{"formula": "Sn4Au2Ni", "sg": "R-3m", "xc": "GGA-PBEsol", "electronic density of states near the Fermi level (within about 0.2 eV) [states/eV per atom]": 0.446}
{"formula": "Sn4CGe3", "sg": "P3m1", "case": "shear strain of +1.8% between the [0001] and [1-100] directions", "xc": "GGA-PBEsol", "remark": "doubtful", "electronic density of states near the Fermi level (within about 0.2 eV) [states/eV per atom]": 0.266}
{"formula": "Pt5GeP", "sg": "P4/mmm", "case": "using the Pt5SnP cell parameters", "xc": "GGA-PBEsol", "electronic density of states near the Fermi level (within about 0.2 eV) [states/eV per atom]": 0.464}
{"formula": "YCuSi", "sg": "P4/nmm", "case": "at 6 GPa", "xc": "optB88-vdW", "electronic density of states near the Fermi level (within about 0.2 eV) [states/eV per atom]": 0.367}
{"formula": "Ta7Ge", "sg": "Pm-3", "case": "on the lattice of V7Ge", "xc": "r²SCAN", "electronic density of states near the Fermi level (within about 0.2 eV) [states/eV per atom]": 0.730, "isotropic shear modulus μ (Hill approximation) [GPa]": 174.3, "aggregate Young's modulus Y (VRH) [GPa]": 470.9, "second-order elastic constant C11 [GPa]": 811.0, "second-order elastic constant C12 [GPa]": 384.7, "second-order elastic constant C44 [GPa]": 152.2}
{"formula": "ZrHf2Se4Te2", "sg": "P-3m1", "case": "biaxially strained by +1.5% in the (0001) plane", "xc": "rev-vdW-DF2", "electronic density of states near the Fermi level (within about 0.2 eV) [states/eV per atom]": 0.185, "energy relative to the unstrained structure [meV per atom]": 4.188, "avg. in-plane stress (+ = tension) [GPa]": 1.634}
{"formula": "Zr2HfO", "sg": "C2", "case": "at p = 6 GPa", "xc": "MGGAC", "electronic density of states near the Fermi level (within about 0.2 eV) [states/eV per atom]": 0.507}
{"formula": "CuIrRuNb", "sg": "Pmmm", "case": "biaxially strained by +2.4% in the (001) plane", "xc": "revTPSS", "electronic density of states near the Fermi level (within about 0.2 eV) [states/eV per atom]": 0.907, "average Fermi velocity [10⁵ m/s]": 2.981, "energy relative to the unstrained structure [meV per atom]": 17.49, "avg. in-plane stress (+ = tension) [GPa]": 8.236}
{"formula": "Sn2AgNi3Sb", "sg": "Cm", "case": "biaxially strained by -1.5% in the (100) plane", "xc": "r²SCAN+rVV10", "electronic density of states near the Fermi level (within about 0.2 eV) [states/eV per atom]": 0.428, "energy relative to the unstrained structure [meV per atom]": 4.115, "avg. in-plane stress (+ = tension) [GPa]": -2.473}
{"formula": "La5PSb4", "sg": "I4/mmm", "case": "biaxially strained by +1.2% in the (001) plane", "xc": "GAM", "electronic density of states near the Fermi level (within about 0.2 eV) [states/eV per atom]": 0.118, "energy relative to the unstrained structure [meV per atom]": 1.689, "avg. in-plane stress (+ = tension) [GPa]": 1.218}
{"formula": "Ni2Ru3GeSi4", "sg": "Amm2", "xc": "GGA-PBEsol", "electronic density of states near the Fermi level (within about 0.2 eV) [states/eV per atom]": 0.255}
{"formula": "CoNiInSb", "sg": "Pmma", "case": "+3% biaxial strain in the (100) plane, other dimensions held", "xc": "GGA-PBEsol", "electronic density of states near the Fermi level (within about 0.2 eV) [states/eV per atom]": 0.727, "spin polarisation in the vicinity of the Fermi level [%]": -33.14, "largest atomic spin magnetic moment [μB]": 0.863, "energy relative to the unstrained structure [meV per atom]": 22.41, "avg. in-plane stress (+ = tension) [GPa]": 6.833}
{"formula": "AuAg", "sg": "Pm-3m", "xc": "HSE03", "electronic density of states near the Fermi level (within about 0.2 eV) [states/eV per atom]": 0.252, "total-energy difference E − E_I41/amd [meV per atom]": 49.05}
{"formula": "Ga2Ti4S", "sg": "C2/m", "xc": "GGA-PBEsol", "electronic density of states near the Fermi level (within about 0.2 eV) [states/eV per atom]": 0.775}
{"formula": "Ga3Nb4", "sg": "I4/mmm", "xc": "r²SCAN", "electronic density of states near the Fermi level (within about 0.2 eV) [states/eV per atom]": 0.730}
{"formula": "Zr2Si", "sg": "I4/mcm", "xc": "LDA", "electronic density of states near the Fermi level (within about 0.2 eV) [states/eV per atom]": 0.517}
{"formula": "TaSnTiS6", "sg": "P3m1", "case": "under uniaxial strain of +0.5% in the [11-20] direction", "xc": "r²SCAN+D3(BJ)", "electronic density of states near the Fermi level (within about 0.2 eV) [states/eV per atom]": 0.304, "energy relative to the unstrained structure [meV per atom]": 0.234, "uniaxial stress (tension positive) [GPa]": 0.715}
{"formula": "Al6NiCoPt2", "sg": "Pm", "case": "under biaxial strain of +4.5% in the (001) plane, other dimensions fixed", "xc": "r²SCAN", "electronic density of states near the Fermi level (within about 0.2 eV) [states/eV per atom]": 0.326, "energy relative to the unstrained structure [meV per atom]": 62.10, "avg. in-plane stress (+ = tension) [GPa]": 13.54}
{"formula": "Ni", "sg": "Fm-3m", "case": "+0.5% biaxial strain in the (110) plane", "experiment": "unstrained Ni (Fm-3m): ordered moment = 0.62 μB (for Ni, neutron scattering); unstrained Ni (fcc, Fm-3m): magnetic anisotropy constant = -0.005 MJ/m³ (298 K, K1)", "xc": "LDA", "electronic density of states near the Fermi level (within about 0.2 eV) [states/eV per atom]": 1.663, "average Fermi velocity [10⁵ m/s]": 2.853, "spin polarisation in the vicinity of the Fermi level [%]": -78.63, "largest atomic spin magnetic moment [μB]": 0.601, "E_MAE (easy axis > 0) [meV per atom]": 0.009, "magneto-crystalline anisotropy energy (MAE) per volume (positive values favour an easy axis) [MJ/m³]": 0.143}
{"formula": "CdCa", "sg": "Pnma", "xc": "LDA", "electronic density of states near the Fermi level (within about 0.2 eV) [states/eV per atom]": 0.800, "isotropic shear modulus μ (Hill approximation) [GPa]": 14.38, "aggregate Young's modulus Y (VRH) [GPa]": 38.07, "ν (Hill average)": 0.324, "polycrystalline longitudinal elastic wave velocity v_l [km s⁻¹]": 3.458, "polycrystalline shear wave velocity [km s⁻¹]": 1.766}
{"formula": "V2Si", "sg": "I4/mmm", "xc": "r²SCAN-L", "electronic density of states near the Fermi level (within about 0.2 eV) [states/eV per atom]": 0.553, "average Fermi velocity [10⁵ m/s]": 3.357}
{"formula": "Sn2Ni2Au", "sg": "Pmma", "xc": "TM", "electronic density of states near the Fermi level (within about 0.2 eV) [states/eV per atom]": 0.434}
{"formula": "Sn3Ti3ZrHf2", "sg": "Amm2", "xc": "r²SCAN+SOC", "electronic density of states near the Fermi level (within about 0.2 eV) [states/eV per atom]": 0.569}
{"formula": "Cu3Ba2", "sg": "R-3m", "xc": "OFR2", "electronic density of states near the Fermi level (within about 0.2 eV) [states/eV per atom]": 0.531}